Simulation summary

We ran DFT-r2SCAN on TiN (P63/mmc) and found that its atomic volume is 9.6 Å³ per atom. Measurements on TiN (Fm-3m) find a volume of 9.49 Å³/atom (diffraction).

When orthorhombic La<sub>2</sub>RhTaO<sub>7</sub> (Imma, No. 74) is calculated with DFT-r2SCAN, the atomic volume is 13.4 Å³ per atom.

When K2TaNiAs2 (P-4m2) is calculated with r2SCAN+rVV10, the atomic volume is 28.6 Å³ per atom.

When orthorhombic Li<sub>2</sub>CdSiSe<sub>4</sub> (Pmn2<sub>1</sub>, No. 31) is calculated with HSE06+D3, the atomic volume is 22.6 Å³ per atom.